Ba2ZrTiO6 (space group Fm-3m)
functional: DFT (r2SCAN)
computed largest eigenvalue gap in the neighborhood of the Fermi level: 2.860 eV
computed energy gap between occupied and unoccupied states: 2.860 eV
expt.: Ba2ZrTiO6 (alloy, Pm-3m): band gap 3.3 eV (diffuse reflectance)

niobium tantalum vanadium selenide NbTa2VSe8 (space group P-1, triclinic)
functional: hybrid DFT (HSE06)
remark: not the ground state
largest atomic spin magnetic moment: 2.246 μB

In4Se3S, Cd substituting for In (site 4 of 4) in a sheet, 12.5% Cd
functional: DFT (r2SCAN)
remark: doubtful
ionisation energy: 6.3 eV

Cd5MgS5Se (space group P31m), (10-10) surface, 12.4 Å film
functional: HSE06@PBE
ionisation energy: 6.7 eV